Calculated properties

Compound; Space group; measured; Method; Volume [Å³ per atom]
BiAlSeCl4; I-4; volume 28.73 Å³/atom (diffraction); r2SCAN+rVV10; 28